Computed values

BaAg5 in F-43m, No. 216 was studied in PBEsol, where its near-Fermi-level density of states (DOS, window half-width ≈ 0.2 eV) equals 0.602 states/eV per atom, its polycrystalline shear modulus in the Voigt-Reuss-Hill approximation equals 19.15 GPa, its Hill-averaged Young's modulus equals 52.72 GPa, its second-order elastic constant C11 equals 94.32 GPa, its second-order elastic constant C12 equals 59.33 GPa and its second-order elastic constant C44 equals 20.35 GPa. Within MACE-MPA-0 (machine-learned potential), RuPdGa2 in Fm-3m, No. 225 is found to have an E_form of -0.46 eV per atom. Within r²SCAN, Al4NP3 in Amm2 (-0.75% biaxial strain in the (001) plane) is found to have a strain energy per atom of 1.043 meV/atom and a half-trace of the in-plane stress tensor (compression negative) of -1.167 GPa. Within PBEsol, WIr2Cu in I4/mmm, No. 139 is found to have a second-order elastic constant C13 of 272.5 GPa, a second-order elastic constant C33 of 475.1 GPa, a second-order elastic constant C44 of 165.4 GPa, an isotropically averaged Drude plasma energy of 5.621 eV, an unscreened plasma energy in the basal plane of 5.047 eV and a c-axis unscreened plasma energy of 6.623 eV. Within r²SCAN, Mg3ZnSe4 in P-43m is found to have a volume per atom of 25.4 Å³ per atom. Within PBEsol, La2GaSe in R-3m, No. 166 (remark: doubtful) is found to have a mean carrier speed at the Fermi energy of 3.709 10⁵ m/s. Al6P2As3Sb in P-4m2 was studied in PBEsol, where its volume per atom equals 23.0 Å³ per atom. Within AM05, Mg2CdZnSeS3 in Pm, No. 6 is found to have a reciprocal of the direction-averaged inverse hole effective mass of 0.504 m₀ and an E_mix (ref. Mg2CdZnSe4 and Mg2CdZnS4, both Amm2) of 6.884 meV/atom. AuBiW2O8 in P-1 was studied in HSEsol, where its volume per atom equals 13.6 Å³ per atom. CH4 in C2/c (at 8 GPa) was studied in HSE06+BSE, where its binding energy of the lowest zero-momentum exciton equals 1.023 eV, its excitation energy of the lowest-lying bright excitonic state equals 8.963 eV and its 589 nm refractive index with excitonic contributions included equals 1.683. Within PBEsol, PbGeSi3 in R3m is found to have a volume per atom of 23.9 Å³ per atom. Hg2AgAlS4 in I-42m, No. 121 was studied in PBEsol, where its lowest optical phonon frequency at Γ (imaginary shown as negative) equals 27.79 cm^-1. Within PBEsol, Pt6SnPb5 in R32, No. 155 (-1.5% equibiaxial strain in (0001)) (remark: without LO-TO splitting) is found to have a highest optical phonon frequency at Γ of 174 cm^-1. ScZr3 in P-6m2, No. 187 was studied in PBEsol, where its second-order elastic constant C13 equals 57.33 GPa, its second-order elastic constant C33 equals 155.6 GPa, its second-order elastic constant C44 equals 34.23 GPa, its isotropically averaged Drude plasma energy equals 3.063 eV, its unscreened plasma energy in the basal plane equals 3.330 eV and its c-axis unscreened plasma energy equals 2.441 eV. CoNiGe2Si2 in R-3m, No. 166 was studied in r²SCAN, where its volume per atom equals 13.7 Å³ per atom. Within GW (G₀W₀@r2SCAN), Bi4O7 in P-1, No. 2 (-1% equibiaxial strain in (001)) is found to have a theoretical minimum direct band gap of 2.525 eV. Experimentally, unstrained Bi4O7 (P-1) has a band gap of 1.89 eV (optical gap quoted from earlier work). inverse perovskite Sr3SnO was studied in PET-OMat-S (machine-learned potential), where its lowest optical phonon frequency at Γ (imaginary shown as negative) equals 79.85 cm^-1. CdHgS2 in R3m was studied in vdW-DF-C09, where its volume per atom equals 25.4 Å³ per atom. Nb2CrZn in P4/mmm, No. 123 was studied in PBEsol, where its near-Fermi-level density of states (DOS, window half-width ≈ 0.2 eV) equals 0.513 states/eV per atom. Within SevenNet-0 (machine-learned potential), K2PdO3 in C2/m (remark: without LO-TO splitting) is found to have a highest optical phonon frequency at Γ of 454 cm^-1. Within r²SCAN, MgZn4Te4Se in I-4, No. 82 is found to have a static dielectric constant κ of 9.8. CuAl2-type Zr2Ni was studied in SCAN+rVV10, where its volume per atom equals 18.0 Å³ per atom. Experimentally, it has a volume of 18.32 Å³/atom (diffraction). Within r2SCAN+rVV10, VPt2Se4Te2 in C2/m, No. 12 is found to have a lowest optical phonon frequency at Γ (imaginary shown as negative) of -62.94 cm^-1. Within HSE06, Mg2CdAu3Zn2 in Immm, No. 71 is found to have a theoretical bandgap of 0.00 eV. Ga3PAs2 in I-4m2 was studied in PBEsol, where its theoretical minimum direct band gap equals 0.844 eV. Within PBEsol, Lu2Si2O7 in C2/m (-1.5% biaxial strain in the (100) plane) is found to have a volume per atom of 12.3 Å³ per atom. Experiment gives unstrained Lu2Si2O7 (C2/m) a volume of 12.51 Å³/atom (293 K, diffraction). Within rev-vdW-DF2, BaAu2Te2 in P-3m1, No. 164 is found to have a volume per atom of 31.2 Å³ per atom. Pb3Ge2S2Se3 in R3m, No. 160 was studied in PET-OMat-S (machine-learned potential), where its lowest optical phonon frequency at Γ (imaginary shown as negative) equals 19.11 cm^-1. Within PBEsol, MgMoNi2C in P4/mmm, No. 123 is found to have a polycrystalline shear wave velocity of 3.651 km s⁻¹ and a Debye characteristic temperature from elastic data of 529.4 K. Within HSE06, hexagonal GeSb4Te7 in P-3m1 (+2.4% uniaxial strain along [1-100]) is found to have a theoretical minimum direct band gap of 0.394 eV. Within r2SCAN+rVV10, Mg2CoZn3 in R-3m, No. 166 is found to have an E_form of -0.11 eV per atom. BaAuZn2Si in I4mm, No. 107 was studied in r²SCAN (remark: without LO-TO splitting), where its highest optical phonon frequency at Γ equals 252 cm^-1.